compound  space group  system  functional  remark  result  measured
InScN2  P3m1, no. 156  biaxial ε∥ = -2%, (0001) plane  HSEsol  -  computed lowest direct bandgap 2.465 eV  -
Ag6InAuS4  R-3  -  PET-OMAD-S (machine-learned potential)  -  elastic stiffness coefficient c11 71.85 GPa; elastic stiffness coefficient c12 50.46 GPa; elastic stiffness coefficient c13 59.79 GPa; elastic stiffness coefficient c33 99.30 GPa; elastic stiffness coefficient c44 -1.46 GPa  -
In3Lu  Pm-3m, no. 221  biaxial ε∥ = -1.2%, (001) plane  CHGNet 0.3.0 (machine-learned potential)  -  strain energy Es 0.373 meV per atom; average of the two in-plane principal stresses (tension taken as positive) -0.212 GPa  -
YGa5N6  C2/m  -  PET-OMat-S (machine-learned potential)  without LO-TO splitting  highest optical phonon frequency at Γ 648 1/cm  -
niobium monophosphide  I4_1md, no. 109  -  PET-MAD-S 1.6 (machine-learned potential)  -  K0 169 GPa  bulk modulus = 207 GPa (synchrotron XRD in a diamond anvil cell)
GaInBi2O6  P-6m2, no. 187  -  MACE-MPA-0 (machine-learned potential)  -  lowest optical phonon frequency at Γ (imaginary shown as negative) 47.62 1/cm  -
CdMgSe2  P3m1, no. 156  -  PBEsol  -  elastic stiffness coefficient c13 35.77 GPa; elastic stiffness coefficient c33 75.15 GPa; elastic stiffness coefficient c44 12.75 GPa; Poisson's ratio νH in the Hill approximation 0.366; longitudinal sound speed in the polycrystalline material 3.906 km s⁻¹; transverse acoustic velocity vT in polycrystalline form 1.795 km s⁻¹  -
TaSi3C4  P3m1, no. 156  +3% uniaxial strain parallel to [11-20]  r2SCAN  -  cell volume per atom 11.5 Å³/atom  -